DFT results

Compound & Symmetry & System & Theory & Result & observed \\
\hline
KCu$_{4}$S$_{3}$ & P4/mmm & - & r²SCAN & bulk modulus 53 GPa & - \\
LaRu2Al10 & Cmcm & - & r²SCAN & density 4.72 g/cm³; energy above competing phases -36 meV/atom; cohesive energy 4.59 eV/atom; states at Fermi level 0.23 per eV per atom & - \\
La$_{3}$Ni$_{2}$B$_{2}$N$_{3}$ & I4/mmm & (110) slab, NSP calculation & r²SCAN & surface energy 1.07 J/m² & - \\
Y$_{3}$N$_{2}$ & R$\bar{3}$m & - & r²SCAN & volume 18.5 Å³ per atom & - \\
LaAuO & P4/nmm & - & r²SCAN & shear modulus 15 GPa; Young's modulus 43 GPa & - \\
TiRh$_{3}$ & Pm$\bar{3}$m & - & r²SCAN & volume 13.9 Å³ per atom & volume 13.96 Å³/atom (diffraction) \\
hexagonal perovskite Ba$_{5}$Nb$_{4}$O$_{15}$ & - & (0001) slab & r2SCAN+rVV10 & ionization potential 5.12 eV & - \\
Cd$_{5}$OS$_{4}$ & I$\bar{4}$ & - & HSE06 & calculated least direct gap 1.72 eV; calculated band gap with spin-orbit coupling 1.70 eV & - \\